Task: estimate the HSE06+D3 result for PrAs (space group Fm-3m).
Answer: V/N 26.8 Å³ per atom
In experiments on PrAs (Fm-3m), the volume is 26.96 Å³/atom (diffraction).